Compound; Symmetry; Case; Theory; Computed band gap [eV]; experimental value
Bi₂Se₂Te; R3m; isolated sheet, 1 layer thick; r2SCAN+D4; 1.22; bulk Bi2Se2Te (alloy, R-3m): band gap 0.25 eV (ARPES at 10-80 K)
Al₂MnV; F-43m; -; DFT-LDA; 0.26; -